Experimentally, Rh3W (P63/mmc) has a volume of 14.00 Å³/atom (diffraction). According to DFT (r2SCAN), Rh$_3$W [P6$_3$/mmc] has a volume of 14 Å³ per atom.